## D019 SnTi₃ (space group P6₃/mmc), In_Sn, substituted fraction x = 1/6
vdW-DF2 results
near-Fermi-level density of states (DOS, window half-width ≈ 0.4 eV): 1.403 states/eV per atom

## B-Nb2O5 (space group C2/c)
DFT-HSE06 results
lattice constant a: 12.74 Å
b lattice parameter: 4.890 Å
c: 5.577 Å
measured: a = 12.73 Å (crystal structure determination, on the paper's own axes)

## Y5S7 (space group C2/m), P substituting for S (site 2 of 4), 1 in 21
OFR2 results
near-Fermi-level density of states (DOS, window half-width ≈ 0.4 eV): 0.133 states/eV per atom

## (001) Sc₃Se surface (space group Cmcm), 4.2-Å-thick slab
DFT-PBEsol results
surface energy: 1.62 J m-2

## ordered Fe₃Al₀.₅Ga₀.₅ (space group Amm2)
DFT-r2SCAN results
net magnetization: 1.77 μ_B/atom

## BaAuGe (space group P213), Al substituting for Ge, 1 in 8
SevenNet-l3i5 (machine-learned potential) results
ΔE_sub: 0.18 eV

## Cr₂Mo (space group Fd3̄m), neutral V_Mo, 24-atom cell, Mo-rich growth conditions
DFT-PBEsol results
E_form: 3.60 eV

## Tl2HgSnTe4 (space group I-42m), (100) surface, 4.2 Å film
DFT-HSE06 results
calculated smallest valence-to-conduction band gap at the same k-point: 1.419 eV

## ordered GaP₀.₂₅As₀.₇₅ (space group P4̄m2), Ge_P, substituted fraction x = 1/4
BEEF-vdW results
remark: doubtful: it includes the strain energy of another functional's geometry
ΔE_sub: 1.32 eV

## CHfRuW (space group P6̄m2), neutral Cᵢ, 32-atom supercell
PBEsol+DMFT results
largest local d moment surviving at long times in the paramagnet: 0.124 μ_B
largest instantaneous d-electron local moment: 1.573 μ_B

## (112̄0) wurtzite indium bismuthide surface, 9.5-Å-thick slab
DFT-r2SCAN results
mean NN distance: 2.901 Å
film thickness (nucleus to nucleus): 7.687 Å
separation of the closest pair of atoms: 2.888 Å

## HfZr2S3Se3 (space group Cm)
PET-OMat-S+D3(BJ) (machine-learned potential) results
arithmetic mean of the Voigt and Reuss shear moduli: 27.70 GPa
Young's modulus E in the Hill approximation: 67.87 GPa
Poisson's ratio (Hill): 0.225